MgVPCl (P4/mmm, #123), -0.75% biaxial strain parallel to (001) by GGA-PBE (remark: doubtful: differences from other cells or methods may come from unequal k-meshes, smearings or other settings) -> highest spin moment of any atom 2.385 μ_B
Mn7Zn5B3 (manganese zinc boride) (Pmma, #51) by GGA-PBE -> highest spin moment of any atom 2.680 μ_B
lanthanum orthochromite (Pnma, #62), (001)-layered antiferromagnetic order by r²SCAN+rVV10 -> highest spin moment of any atom 2.356 μ_B; vs observed: LaCrO3 (perovskite, Pnma): ordered moment = 2.8 μB (for Cr)
SrVB3O7 (Cmme, #67) by r²SCAN -> highest spin moment of any atom 1.860 μ_B
K3NaCrCl6 (potassium sodium chromium chloride) (R-3m, #166) by HSE -> highest spin moment of any atom 3.696 μ_B
Li2MnP2O8 (C2/c) by PBE+U -> highest spin moment of any atom 3.180 μ_B
Ba2FeHg2F10 (barium iron mercury fluoride) (C2/m, #12) by PBE+U -> highest spin moment of any atom 3.780 μ_B
Ba2MnSnO6 (barium manganese tin oxide) (P-3m1, #164), +1% [0001] uniaxial strain, lateral dimensions fixed by GGA-PBE -> highest spin moment of any atom 2.768 μ_B, strain energy 0.866 meV/atom, uniaxial stress σ (positive in tension) 2.039 GPa
Fe2Al3Si (Fd-3m) by GGA-PBE -> highest spin moment of any atom 0.000 μ_B
LuFeO3 (lutetium iron oxide) (Cc, #9) by r²SCAN -> highest spin moment of any atom 4.050 μ_B; vs observed: LuFeO3 (P63cm): ordered moment = 2.84 μB (for Fe, 6 K, neutron diffraction)
BaMnSb2 (barium manganese antimonide) (I4/mmm, #139) by HSE -> highest spin moment of any atom 4.339 μ_B; vs observed: ordered moment = 3.95 μB (for Mn, at 4 K, by neutron diffraction, on a single crystal)
LiFeNbO4 (lithium iron niobium oxide) (Imma, #74) by GGA-PBE -> highest spin moment of any atom 3.616 μ_B
CoVBiO6 (cobalt vanadium bismuth oxide) (P42nm, #102) by r²SCAN -> highest spin moment of any atom 2.850 μ_B
EuGeN2 (P3m1) by HSE -> highest spin moment of any atom 6.407 μ_B
Na4V3MnO8 (sodium vanadium manganese oxide) (P-1, #2) by PBE+U -> highest spin moment of any atom 3.900 μ_B
Mg2Co2Ta2O9 (magnesium cobalt tantalum oxide) (P-3c1, #165) by PBE+U -> highest spin moment of any atom 2.730 μ_B
LiLaVO4 (lithium lanthanum vanadium oxide) (P4/nmm, #129), ferromagnetic by PBEsol+U (remark: doubtful: it relaxed to a cell whose proportions differ from the given one's by over 8%) -> highest spin moment of any atom 0.713 μ_B
vanadium(II) oxide (R-3m, #166), -1% uniaxial deformation along [0001] by PBEsol+U -> highest spin moment of any atom 2.523 μ_B
LaPrCl6 (lanthanum praseodymium chloride) (P-6, #174), +0.8% biaxial strain parallel to (0001) by HSE -> highest spin moment of any atom 1.905 μ_B
CrAlO2Cl2 (Pmm2), +1.5% uniaxial strain along [010] by SCAN -> highest spin moment of any atom 2.730 μ_B
Fe2GaO4 (iron gallium oxide) (Imma, #74), -0.5% biaxial strain parallel to (100) by GGA-PBEsol -> highest spin moment of any atom 3.570 μ_B, strain energy 0.585 meV/atom, average in-plane stress (tensile positive) -1.525 GPa
vanadium difluoride (P42/mnm, #136) by GGA-PBEsol -> highest spin moment of any atom 2.591 μ_B
Ba3Nb2VO9 (P-3m1) by PBE+U -> highest spin moment of any atom 2.470 μ_B
manganese monoselenide (R-3m, #166), +1% biaxial strain parallel to (0001) by WC -> highest spin moment of any atom 4.196 μ_B